Formula  Space group  Case  Functional  Remark  Result  measured
Ti5In2Sn  I4/mmm  -  SevenNet-l3i5 (machine-learned potential)  -  polycrystalline shear modulus in the Voigt-Reuss-Hill approximation 24.62 GPa; E_VRH 68.43 GPa; single-crystal elastic constant C11 119.0 GPa; single-crystal elastic constant C12 93.28 GPa; single-crystal elastic constant C13 93.74 GPa; single-crystal elastic constant C33 132.6 GPa  -
CaMn2As2  P4/nmm, #129  -  r2SCAN  not the ground state  calculated Eg 0.0 eV  -
Y3Sc3RhPbSi  P-6, #174  -  vdW-DF3-opt2  doubtful: the average over energy may be far from the value at the Fermi level itself, and can even change the other way  density of states N(E) averaged over approximately EF ± 0.2 eV 1.032 states/eV per atom  -
Na2Sb2SeS3  C2/m, #12  -  MS-B86bl  doubtful: it includes the strain energy of another functional's geometry  heat of formation -0.6 eV per atom  -
Fe2Au3Ge  P6_3/mmc, #194  -  rev-vdW-DF2  -  density of states N(E) averaged over approximately EF ± 0.4 eV 0.800 states/eV per atom; spin polarisation near the Fermi level -58.08 %; largest atomic spin magnetic moment 2.979 Bohr magnetons  -
2H-NbSe2  P6_3/mmc, #194  -  HISS  -  calculated Eg 0.0 eV  band gap = 0 eV (a metal, no gap)
Fe12Co3Ni  Pm-3m, #221  -  SOGGA  -  V/N 11 Å^3/atom  -
Hf3NbC2Si2  P3m1, #156  +4.5% uniaxial strain along [1-100]  optB86b-vdW  -  density of states N(E) averaged over approximately EF ± 0.2 eV 0.420 states/eV per atom  -
TiVN2  C2/m, #12  +0.75% uniaxial strain along [001]  r2SCAN  -  density of states N(E) averaged over approximately EF ± 0.2 eV 0.325 states/eV per atom; E_strain 0.595 meV per atom; uniaxial stress (tension positive) 3.078 GPa  -
BaSrIn2  R3m, #160  -  r2SCAN  -  Debye temperature from elastic constants 154.9 K  -
Hf2Zr2RuRh3  P1  -  MACE-MPA-0 (machine-learned potential)  -  bulk modulus B 156 GPa  -
SnGe2SiO8  Cmmm, #65  -0.8% uniaxial strain along [010]  PBEsol  -  calculated Eg 1.8 eV  -
Sc2FeAl4Sn2  I4/mmm  -  r2SCAN  -  V/N 19 Å^3/atom  -
Cd2MgZn3S6  Pm  -  PBEsol  -  calculated lowest direct bandgap 1.609 eV  -
Ta5WSi8  Amm2, #38  -  AM05  -  density of states N(E) averaged over approximately EF ± 0.4 eV 0.395 states/eV per atom  -
TiNb2Ga3  Cmmm, #65  -  MACE-MPA-0 (machine-learned potential)  -  bulk modulus B 153 GPa  -